YScP2O8 in I-4m2 was studied in DFT-r2SCAN, where its volume equals 11 Å³ per atom.

Within VASP (PBEsol with hybrid band edges), ZnTe-based alloy (CdTe fraction: 20%, dopant: Li, doping level: 10^17/cm³, growth temp.: 950 °C, anion share: 1) (remark: in holes, at the solubility limit) is found to have a log10 of the doping limit per cm³ of 18.53.

Within our DFT code (r2SCAN), 4H-SiC, doped with 10^17.9 cm⁻³ Al, grown at 1200 °C with anion share 1 is found to have a log10 of the holes per cm³ of 17.38 and a supersaturation of -0.817 eV.

ThGeS in P4/nmm was studied in DFT-r2SCAN, where its formation energy equals -1.6 eV per atom.

Mn⁴⁺-doped Rb2GeF6 at 6 GPa was studied in our DFT code and PySCF (periodic CASCI), where its ²E level equals 1.800 eV, its Stokes shift of ⁴T2 equals 0.408 eV and its emission energy equals 1.800 eV.

La2O2ICl in P4mm was studied in DFT-r2SCAN, where its volume equals 23 Å³ per atom.

BeTe in F-43m was studied in DFT-r2SCAN, where its volume equals 23 Å³ per atom.

Within VASP (PBEsol with hybrid band edges), Si, doped with 10^16.7 cm⁻³ B, grown at 1100 °C is found to have a log10 of the holes per cm³ of 16.69.

Within VASP (PBEsol with hybrid band edges), WSe2, doped with 10^20.5 cm⁻³ Nb, grown at 1100 °C with anion share 0.5 and 10^0 bar of hydrogen, annealed at 800 °C is found to have a log10 of the holes per cm³ of 20.50, an acceptor level of 0.139 eV, a log10 of the solubility per cm³ of 20.93 and a supersaturation of -0.245 eV.

Zn2PtZr in Fm-3m was studied in DFT-r2SCAN, where its formation energy equals -0.6 eV per atom.

Within HSE (33% exact exchange) defect energies in mass action, ZnSe:Li ([Li] = 10^17.7 cm⁻³, growth temperature 850 °C, anion share 1) is found to have a log10 of the holes per cm³ of 17.44 and a log10 of the compensating charge per cm³ of 16.58.

Within DD-r2SCANH with spin-orbit coupling, defect chalcopyrite HgGa2S4 in I-4 is found to have an excess of the least direct gap over the band gap by DD-r2SCANH of 0.00 eV.

Within RPBE, the (001) surface of La2RhGa in Amm2 (remark: on the second side of (001), nearest to Ga and La) is found to have a barrier to splitting gaseous N2 in RPBE of 0.03 eV, a barrier to splitting adsorbed N2 in RPBE of 0.85 eV and a transition-state energy for splitting N2 in RPBE of 0.03 eV.

Within VASP (PBEsol), SnS:Tl ([Tl] = 10^20.2 cm⁻³, growth temperature 500 °C, anion share 1) is found to have a log10 of the holes per cm³ of 20.21, an acceptor level of 0.00138 eV, a log10 of the compensating charge per cm³ of 14.37 and a supersaturation of -0.203 eV.

The (001) facet of CsSiHSe in P2_1/m was studied in r2SCAN+rVV10, where its surface energy equals 0.2 J/m².

Within DFT-r2SCAN, Zr2CH in P3m1 (face: (0 0 1)) is found to have a mean surface energy of the equilibrium shape of 1.55 J/m², a share of the equilibrium shape on its main form of face of 68 %, a flatness of the equilibrium shape of 1.47, an elongation of the equilibrium shape of 1, a formation energy of a 5 nm particle of -0.635 eV per atom and a share of the equilibrium shape on {0001} of 31 %.

Within DFT-r2SCAN, Ga2Ti6C5 in P-3m1 is found to have a density of 5.19 g/cm³, an energy above competing phases of 17 meV/atom, a cohesive energy of 6.39 eV/atom and a states at Fermi level of 0.28 per eV per atom.

antiperovskite Li3OCl was studied in r2SCAN+rVV10, where its calculated least direct gap equals 5.56 eV.

MgAu4 in I4/m was studied in DFT-r2SCAN, where its calculated band gap equals 0.0 eV.

Eu3O4Br in P4/mmm was studied in DFT-r2SCAN (remark: the magnetic order is undecided), where its largest atomic moment equals 6.02 μB and its magnetisation equals 1.46 T.

NaBa3Nd8Pd4O20 in I4 was studied in DFT-r2SCAN, where its formation energy equals -2.8 eV per atom.

The (001) facet of Th2H3N3 in Cm was studied in r2SCAN+rVV10, where its surface energy equals 0.3 J/m².

Ga2Nb2Ti4C5 in P-3m1 was studied in DFT-r2SCAN, where its volume equals 12 Å³ per atom.

Within DFT-r2SCAN, Sc2Na3O4F in R-3m is found to have a density of 3.44 g/cm³ and a cohesive energy of 5.43 eV/atom.

Within r2SCAN+rVV10, LiPO3 in Ama2 is found to have a volume of 14 Å³ per atom. In the lab, LiPO3 (P21/c) shows a volume of 11.91 Å³/atom (diffraction).

Within r2SCAN+rVV10, LiNa3Si2O6 in P2_1 is found to have a density of 2.65 g/cm³, an energy above competing phases of 15 meV/atom and a cohesive energy of 5.26 eV/atom.

Sr2NiO4 in I4/mmm was studied in r2SCAN+U, where its density equals 5.48 g/cm³ and its states at Fermi level equals 0.655 per eV per atom.

Within DFT-HSE06, TlGeCl2F in P2_1/m is found to have a calculated band gap of 3.8 eV.

Within r2SCAN+rVV10, ZrBiRb3O6 in C2 is found to have a net magnetic moment of 0.0 μB per atom.

zinc-blende AlN was studied in r2SCAN+rVV10, where its calculated band gap equals 3.9 eV. In the lab, it shows a band gap of 5.34 eV (zincblende).

Within DFT-r2SCAN, the (11-20) surface of SiB3CP3 in P3m1 is found to have a surface energy of 2.0 J/m².

Within r2SCAN+rVV10, the (110) facet of B3 BeS is found to have a surface energy of 0.9 J/m².